{"formula": "w-BN", "case": "under biaxial strain of +0.8% in the (11-20) plane", "xc": "HSE06@PBE", "computed min. direct gap [eV]": 9.902, "measured": "BN (hexagonal (layered), P63/mmc): smallest direct gap = 6.42 eV (film, 300 K, photocurrent excitation spectroscopy)"}
{"formula": "InAl2F9", "sg": "P4/mmm", "case": "at 1.5 GPa", "xc": "HSE06 hybrid DFT", "computed min. direct gap [eV]": 7.810}
{"formula": "Ga3Al3As2Sb4", "sg": "Cm", "case": "under biaxial strain of -1.6% in the (100) plane", "xc": "DFT (PBEsol)", "computed min. direct gap [eV]": 0.265}
{"formula": "trigonal Te", "sg": "P3121", "xc": "HSE06 hybrid DFT", "computed min. direct gap [eV]": 0.618, "measured": "band gap = 0.34 eV (hexagonal)"}
{"formula": "c-ZrO2", "case": "at a pressure of 2.5 GPa", "xc": "HSE06@PBE", "computed min. direct gap [eV]": 5.647, "measured": "ZrO2 (monoclinic, P21/c) at ambient pressure: smallest direct gap = 5.3 eV (electron energy loss spectroscopy)"}
{"formula": "Pb4S2SeTe", "sg": "Pmm2", "case": "at 4 GPa", "xc": "DFT-LDA", "remark": "doubtful: the gap is so narrow that the bands may be crossed or inverted", "computed min. direct gap [eV]": 0.292}
{"formula": "Na2H3CO4F", "sg": "P21/m", "case": "under biaxial strain of +2% in the (010) plane", "xc": "r2SCAN meta-GGA", "computed min. direct gap [eV]": 5.851}
{"formula": "Mg4Ge2SnSiN8", "sg": "P1", "case": "+1.5% shear deformation between [001] and [100]", "xc": "PBE+D3(BJ)", "computed min. direct gap [eV]": 2.582}
{"formula": "W4SeTe7", "sg": "P3m1", "case": "-1% biaxial strain in the (0001) plane", "xc": "DFT-LDA", "computed min. direct gap [eV]": 0.737}
{"formula": "AgLi2CuS2", "sg": "P-6m2", "xc": "HSEsol", "computed min. direct gap [eV]": 1.303}
{"formula": "CsCl-type CsI", "sg": "Pm-3m", "case": "-3.6% biaxial strain in the (110) plane", "xc": "HSE06@PBE", "computed min. direct gap [eV]": 4.688, "measured": "CsI (B2 (CsCl type), Pm-3m): band gap = 6.4 eV (at zero pressure)"}
{"formula": "GeBiSbTe4", "case": "2D form", "xc": "HSE06@PBE", "computed min. direct gap [eV]": 0.964}